InTe (space group C2/m), (010) surface, 4.5 Å film | DFT (PBEsol) | ionization potential: 5.13 eV
TaSnS2 (space group P63/mmc, no. 194) | DFT (PBEsol) | unit cell dimension a: 3.286 Å | lattice parameter c: 17.43 Å [expt.: a = 3.28 Å (powder, X-ray diffraction)]
Y2Lu2SO5 (space group C2, no. 5) | r2SCAN meta-GGA (remark: doubtful) | mh* (harmonic average over directions): 1.491 m_e
MgZnO2(10-10) (space group R-3m, no. 166), 5.3 Å film | PBE+D3 | ionization potential: 4.86 eV
YSc2InN4(1 0 0) (space group I-4m2, no. 119), 4.6 Å film | DFT (PBEsol) | surface formation energy: 1.00 J/m2
Co3S4 (space group Fd-3m), P substituting for S, 12.5% P | r2SCAN meta-GGA | density of states N(E) averaged over approximately EF ± 0.4 eV: 0.662 states/eV per atom
WMoSeTe3 (space group P21/m, no. 11), isolated sheet, 1 layer | r²SCAN+rVV10 | cleaving energy: 0.35 J/m2
MgBe5B4O12 (space group P2/m, no. 10) | MACE-MPA-0 (machine-learned potential) (remark: doubtful: the cell and its end members may not have kept one structure) | E_mix (ref. Mg3B2O6 and Be3B2O6, both Pnnm): 55.61 meV atom⁻¹
GaAlP2(11-20) (space group R3m, no. 160), 9.7 Å film | DFT (PBE) | surface formation energy: 0.84 J/m2
NbS2I2, Te-for-I substitution in a sheet, 8.33% Te | r2SCAN meta-GGA | calculated maximum bandgap in the neighbourhood of the Fermi energy: 0.915 eV | calculated highest occupied to lowest unoccupied eigenvalue gap: 0.719 eV
wurtzite zinc(II) selenide (space group P63mc, no. 186), Sb-for-Zn substitution, 1 in 18 | DFT (PBE) | unit cell dimension a: 4.090 Å | lattice parameter c: 6.741 Å | average nearest-neighbor distance at the 4-coordinate dopant site: 2.816 Å | ΔV/V (per-atom volumes): 3.343 %
wurtzite indium(III) arsenide(11-20), 8.6 Å film | PBEsol+D3(BJ) | EA: 4.07 eV [expt.: InAs (phase not stated): electron affinity 4.9 eV (vacuum-cleaved surface)]
InGa2P3(0 1 0) (space group Imm2, no. 44), 17.7 Å film | optB88-vdW | ionization potential: 5.27 eV
Au2In3Sn (space group R-3m, no. 166) | SevenNet-l3i5 (machine-learned potential) | formation energy from the elements: -0.22 eV per atom
SnSiGe2 (space group Pm, no. 6), Bi-for-Si substitution (site 1 of 3), 1 in 6 | DFT (PBE) | calculated highest occupied to lowest unoccupied eigenvalue gap: 0.000 eV
Pd5Ni (space group P-3m1, no. 164) | WC | density of states N(E) averaged over approximately EF ± 0.2 eV: 1.736 states/eV per atom | spin polarization around the Fermi energy: -44.77 % | maximum site-projected spin moment: 0.949 μ_B
Hf3Ge2(1 0 0) (space group P4/mbm, no. 127), 7.2 Å film | DFT (PBE) | calculated energy gap: 0.00 eV [expt.: bulk Hf3Ge2 (P4/mbm): band gap 0 eV (metallic, no gap)]
GeBi2Se2Te2 (space group R3m), sheet, 1 layer | rev-vdW-DF2 | mean nearest-neighbor separation: 2.921 Å | thickness d from the bottommost to the topmost atom: 11.13 Å | unit cell dimension a: 4.185 Å
Bi2O2Se (bismuth oxyselenide) (space group I4/mmm, no. 139), (1 0 0) slab, 5.8 Å film | DFT-LDA | work function: 4.41 eV
SrAl2B2O7 (space group R32), neutral O vacancy (2-fold site), 36-atom cell, from the pure elements | DFT (PBEsol) (remark: doubtful) | formation energy E_f: 5.59 eV
cotunnite-type barium dihydride(1 0 0), 6.6 Å film | r2SCAN meta-GGA | ionization potential: 4.90 eV
TiSi (titanium monosilicide) (space group Cmmm, no. 65) | DFT (PBE) | unit cell dimension a: 3.642 Å | lattice parameter b: 4.216 Å | lattice parameter c: 3.814 Å
AuPS4(1 0 0) (space group I-4, no. 82), 16.4 Å film | HSEsol | ionization potential: 6.36 eV
Ni2GeSi(0 1 0) (space group P21/m, no. 11), 3.4 Å film | optB86b-vdW (remark: doubtful: it includes the strain energy of another functional's geometry) | surface formation energy: 1.63 J/m2
PdNi (space group R-3m, no. 166), Cd-for-Pd substitution, 25% Cd | DFT-LDA | density of states N(E) averaged over approximately EF ± 0.4 eV: 1.433 states/eV per atom | spin polarization around the Fermi energy: -49.15 % | total spin magnetic moment of the cell: 3.087 μ_B | maximum site-projected spin moment: 0.756 μ_B
Ba2SbVO6 (space group P4/mmm, no. 123) | vdW-DF-cx | density of states N(E) averaged over approximately EF ± 0.4 eV: 0.296 states/eV per atom | spin polarization around the Fermi energy: 76.38 % | maximum site-projected spin moment: 1.250 μ_B
Hf3CN2(0 1 0) (space group Immm, no. 71), 4.6 Å film | revPBE | density of states N(E) averaged over approximately EF ± 0.2 eV: 0.393 states/eV per atom
InAlTe2 (space group R-3m, no. 166) | DFT (PBE) | unit cell dimension a: 4.160 Å | lattice parameter c: 23.41 Å
PtS2 (space group P-3m1), sheet, 1 layer | HSE06 hybrid DFT | ionization potential: 7.04 eV
Nb3TaAl8 (space group Cm) | DFT (PBE) (remark: doubtful: it includes the strain energy of another functional's geometry) | formation energy from the elements: -0.31 eV per atom
Ag2Cr3SeS5Te (space group P3, no. 143) | DFT (PBEsol) (remark: doubtful: the cell and its end members may not have kept one structure) | E_mix (ref. Ag2Cr3S6Te and Ag2Cr3Se6Te, both P-62m): -3.118 meV atom⁻¹
BaSi6N8O (space group Cm, no. 8), Al-for-Si substitution (next to 3 N and 1 O), 1 in 12 | DFT (PBEsol) (remark: doubtful: it relaxed to a cell whose proportions differ from the given one's by over 8%) | total spin magnetic moment of the cell: 0.092 μ_B | maximum site-projected spin moment: 0.015 μ_B